Task: estimate the OFR2 result for HfTi5C4 [P3m1] (at 8 GPa).
Answer: density of states within about 0.2 eV of the Fermi level 0.327 states/eV per atom

Task: estimate the r2SCAN result for the Ta-Cu compound Ta5Cu [C2/m].
Answer: density of states within about 0.2 eV of the Fermi level 0.782 states/eV per atom

Task: estimate the MS1 result for the V-Ru-Co compound V6RuCo [Pm-3] (uniaxially strained by +1% along [001]).
Answer: density of states within about 0.2 eV of the Fermi level 0.746 states/eV per atom

Q: What does PBEsol give for LaNiAs2 (lanthanum nickel arsenide) [P4/nmm] (ε_biax = +1% in the (001) plane)?
A: The density of states within about 0.2 eV of the Fermi level is 0.750 states/eV per atom, the energy relative to the unstrained cell is 1.285 meV/atom and the mean in-plane stress, positive in tension is 1.086 GPa.

Q: What does r²SCAN+rVV10 give for AlPbSb [P-3m1]?
A: The density of states within about 0.2 eV of the Fermi level is 0.162 states/eV per atom.

Q: What does HSE03+SOC give for the Hf-Ru-Zn compound Hf4Ru3Zn [P4/mmm] (constrained to the Hf4Fe3Zn lattice)?
A: The density of states within about 0.2 eV of the Fermi level is 0.153 states/eV per atom.

Q: What does optPBE-vdW give for the Ti-Co-Cu compound Ti3Co3Cu4 [P3m1]?
A: The density of states within about 0.2 eV of the Fermi level is 0.947 states/eV per atom, the spin polarisation near the Fermi level is -29.49 % and the largest spin moment on one atom is 1.600 μB.

Task: estimate the LDA result for HfWS2Te2 [P3m1].
Answer: density of states within about 0.2 eV of the Fermi level 0.271 states/eV per atom

Task: estimate the r2SCAN result for HfMn2P2 (hafnium manganese phosphide) [I4/mmm].
Answer: density of states within about 0.2 eV of the Fermi level 0.646 states/eV per atom, shear modulus (Hill average) 110.1 GPa, Young's modulus (Hill average) 283.0 GPa, elastic constant C11 370.5 GPa, elastic constant C12 134.8 GPa and elastic constant C13 152.2 GPa

Q: What does PBEsol give for PbSiGe2 [Amm2]?
A: The density of states within about 0.2 eV of the Fermi level is 0.088 states/eV per atom.

As measured, KCo2Se2 (I4/mmm) has an ordered moment of 0.6 μB (for Co, give or take 0.1, at 3.5 K, by neutron diffraction, on a powder).
Task: estimate the MS-PBEl result for KCo2Se2 (potassium cobalt selenide) [I4/mmm] (remark: doubtful: it relaxed to a cell whose proportions differ from the given one's by over 8%).
Answer: density of states within about 0.2 eV of the Fermi level 0.382 states/eV per atom, spin polarisation near the Fermi level 0.52 % and largest spin moment on one atom 2.129 μB

Task: estimate the SG4 result for the Zr-Nb-Al compound ZrNb2Al4 [I4/mmm].
Answer: density of states within about 0.2 eV of the Fermi level 0.319 states/eV per atom

Q: What does LDA give for HfTa2SiC4 [P3m1]?
A: The density of states within about 0.2 eV of the Fermi level is 0.205 states/eV per atom.

Task: estimate the r2SCAN result for the Al-Nb-Mo compound AlNb2Mo [Fm-3m].
Answer: density of states within about 0.2 eV of the Fermi level 1.035 states/eV per atom, mean Fermi velocity 3.120 10⁵ m/s and energy relative to the Immm structure 39.97 meV/atom

Task: estimate the rev-vdW-DF2 result for TaVS2Se2 [R3m] (on the lattice of TaMoS2Se2).
Answer: density of states within about 0.2 eV of the Fermi level 0.680 states/eV per atom, spin polarisation near the Fermi level -24.48 % and largest spin moment on one atom 0.747 μB

Task: estimate the v2-sregTM result for Ti5Al [Cmmm] (+1.6% biaxial strain in the (001) plane) (remark: doubtful: the average over energy may be far from the value at the Fermi level itself, and can even change the other way).
Answer: density of states within about 0.2 eV of the Fermi level 1.266 states/eV per atom

Task: estimate the rev-vdW-DF2 result for WSn2S6 [C2/m].
Answer: density of states within about 0.2 eV of the Fermi level 0.528 states/eV per atom

Q: What does LDA give for Sr2PdLiAs2 (strontium palladium lithium arsenide) [P-6m2]?
A: The density of states within about 0.2 eV of the Fermi level is 0.555 states/eV per atom.

Task: estimate the r2SCAN result for Ti2S3 [R-3c] (on the lattice of V2S3).
Answer: density of states within about 0.2 eV of the Fermi level 0.620 states/eV per atom

Task: estimate the LAK result for TaGe (tantalum germanide) [F-43m].
Answer: density of states within about 0.2 eV of the Fermi level 0.689 states/eV per atom and mean Fermi velocity 4.279 10⁵ m/s

Q: What does TM give for the U-Pt compound UPt [Cmcm]?
A: The density of states within about 0.2 eV of the Fermi level is 2.000 states/eV per atom, the mean Fermi velocity is 1.456 10⁵ m/s and the spin polarisation near the Fermi level is 53.57 %.

Q: What does r2SCAN give for the Mo-Pd-Pt compound MoPdPt [Cmmm]?
A: The density of states within about 0.2 eV of the Fermi level is 0.750 states/eV per atom, the shear modulus (Hill average) is 107.6 GPa, the Young's modulus (Hill average) is 281.3 GPa, the Poisson's ratio (Hill average) is 0.307, the longitudinal speed of sound in a polycrystal is 5.148 km/s and the transverse speed of sound in a polycrystal is 2.715 km/s.

Task: estimate the LDA result for β1-trinickel silicide.
Answer: density of states within about 0.2 eV of the Fermi level 0.524 states/eV per atom and mean Fermi velocity 1.530 10⁵ m/s

Task: estimate the HSE03+SOC result for the Ag-Au-Zn compound Ag4Au5Zn [P2/m] (uniaxially strained by -0.5% along [100]).
Answer: density of states within about 0.2 eV of the Fermi level 0.259 states/eV per atom